Calculated properties

* Ag3VS4 in P-43m: r²SCAN rigidity modulus 9 GPa, modulus of elasticity in tension 25 GPa
* Lu₂Zn₄HfO₄S₅ in C222, orthorhombic, neutral vacant O site (Va_O), O-rich conditions: r²SCAN E_form 6.69 eV
* CaB₆ (211) in Pm3̄m, cubic: r²SCAN workfunction 4.17 eV [experiment: CaB6 (Pm-3m): work function 2.86 eV (Richardson constant 2.6 A/cm2K2)]
* MgRhSn₂ in Pnma, orthorhombic: r²SCAN mass density 7.43 g/cm3, signed distance to the hull of all other phases (positive above) 42 meV atom⁻¹, energy of cohesion 3.78 eV/atom, N(E_F) 0.30 per eV per atom
* Zr₆TlB₁₀Bi in P3m1, trigonal: r²SCAN+rVV10 average surface energy γ_avg of the Wulff particle 0.75 J/m^2, percentage area of the main crystallographic form in the equilibrium habit 81 %, degree of elongation of the equilibrium particle shape 1
* Ca₂GeO₄ (001) in Pbam, orthorhombic: r²SCAN surface energy 0.80 J/m^2
* Li₂CrO₄ in Fd3̄m, cubic: r²SCAN cell volume per atom 9.7 Å³ per atom [experiment: Li2CrO4 (R-3): volume 12.68 Å³/atom (diffraction)]
* ScMoO₃ in R3̄, rhombohedral: r²SCAN+U bulk modulus K 194 GPa
* SrIn2(P2S6)2 in P2: HSE calculated electronic band gap 2.74 eV
* Ti₉Si₅Te₂ in P2₁/c, monoclinic: r²SCAN net magnetic moment μ 0.00 μ_B/atom
* Ag₂Se in Cmcm, orthorhombic: r²SCAN net magnetic moment μ 0.00 μ_B/atom
* ordered Cs₀.₅Na₀.₅AlTeS in C2/c, monoclinic: r²SCAN+rVV10 cell volume per atom 32.4 Å³ per atom
* V4Mn5Co in C2/m: r²SCAN cell volume per atom 12.9 Å³ per atom
* ordered Ga₀.₅Al₀.₅AsO₄ in P1̄, triclinic: r²SCAN+rVV10 conduction-band effective mass 0.37 mₑ
* YPd₆Sn in Fm3̄m, cubic: DFT-LDA net magnetic moment μ 0.00 μ_B/atom
* Na₂P in P6̄m2, hexagonal: r²SCAN rigidity modulus 18 GPa, modulus of elasticity in tension 44 GPa
* NaTl11Sr12Br24Cl12 in Cm, no spin: r²SCAN+rVV10 cell volume per atom 32.9 Å³ per atom
* CsLi₂BaPt₂ in P4/nmm, tetragonal: r²SCAN+rVV10 rigidity modulus 14 GPa, modulus of elasticity in tension 36 GPa
* Ag₂₀Bi₃TcOF₃₁ (221̄) in Cm, monoclinic: r²SCAN surface energy 0.35 J/m^2
* BSCl in Pnma, orthorhombic: optB86b-vdW formation enthalpy -0.76 eV/atom
* SrTiN₂ (001) in P4/nmm, tetragonal: r²SCAN (remark: on (001), N next to Sr, H to N and Sr) r²SCAN barrier height ΔE‡ for dissociating adsorbed NH₃ 0.20 eV, transition-state energy E_TS for dissociative adsorption of NH₃ (r²SCAN) -0.4 eV
* Mg₈Be₈PbSn₁₅P₃₂ in P4̄, tetragonal: r²SCANh calculated electronic band gap 1.52 eV
* LiNb₈O₉ in Pmmm, orthorhombic: r²SCAN mass density 6.72 g/cm3, energy of cohesion 6.57 eV/atom, N(E_F) 0.266 per eV per atom
* Ni₃Ta₇O₂₀ in Cmmm, orthorhombic, neutral vacant O site (Va_O), O-rich conditions: r²SCAN E_form 4.80 eV
* CeV₂O₇ in Pa3̄, cubic: r²SCAN+U net magnetic moment μ 0.00 μ_B/atom
* ordered TiCuGe₀.₅Si₀.₅ (001) in I4mm, tetragonal: r²SCAN surface energy 1.69 J/m^2
* Hf₁₆AgC₁₂S₈ in R3m, rhombohedral: r²SCAN bulk modulus K 91 GPa
* IrPd₂Sb₂Te (011) in Pnma, orthorhombic: r²SCAN workfunction 4.72 eV
* RhIr₃GaGe₃ in Pm, monoclinic: GGA-PBEsol mass density 13.04 g/cm3, N(E_F) 0.51 per eV per atom
* CuHgBe₂InTe₅ in P1, triclinic: r²SCAN bulk modulus K 50 GPa
* TaWN2 in P-6m2: r²SCAN formation enthalpy -0.72 eV/atom
* NiW₂O₇ in P2/c, monoclinic: r²SCAN+U+rVV10 highest magnetic moment on any atom 1.70 μB, magnetization 0.00 T, magnetic energy difference ΔE = E_other − E_FM (lowest-energy other order) -6 meV per magnetic atom